crystal	space group	case	theory	remark	result	measured
La4PTeSe2	P2/m	-	r2SCAN meta-GGA	-	calculated band gap 0.0 eV	-
ZnCN2	R-3m	-	GGA-PBEsol	-	volume 11 Å³/atom	ZnCN2 (I-42d): volume 13.16 Å³/atom (293 K, diffraction)
ReAlSi	P4/nmm	-	RPA@r²SCAN	-	formation energy -0.5 eV/atom	-
CoSi	Pnma	-	r2SCAN meta-GGA	-	formation energy -0.4 eV/atom	CoSi (P213): formation enthalpy -95 kJ/mol (give or take 0.021, at 298 K, by Knudsen effusion mass spectrometry)
AgInS2	R-3m	-	WC	-	elastic constant C44 15.50 GPa; Poisson's ratio (Hill average) 0.371; longitudinal speed of sound in a polycrystal 4.295 km/s; transverse speed of sound in a polycrystal 1.945 km/s; elastic Debye temperature 242.5 K	AgInS2 (chalcopyrite, I-42d): Debye temperature 201 K
LiCu4In	F-43m	-	TM	-	density of states within about 0.4 eV of the Fermi level 0.440 states/eV per atom	-
ordered HgSe0.5S0.5	P-4m2	1:1 superlattice	SG4	-	bulk modulus 55 GPa	-
Zr8Rh2FeNi	P422	1 + 1 superlattice	MGGAC	-	density of states within about 0.4 eV of the Fermi level 1.137 states/eV per atom	-
Pb3SnSeSTe2	Cm	1:1 superlattice	TM	-	median energy of the optical transitions 2.326 eV	-
Pd2CuNiIn4Bi2	P3m1	2:2 superlattice	HSE06 hybrid DFT	-	density of states within about 0.4 eV of the Fermi level 0.361 states/eV per atom	-
Sc2Ti2GaGe	P4mm	1:1 superlattice	DFT-LDA	-	density of states within about 0.4 eV of the Fermi level 1.077 states/eV per atom; largest spin moment on one atom 0.000 μB	-
RbAlAsH	R3m	-	TASK	doubtful	electron effective mass 0.39 m_e	-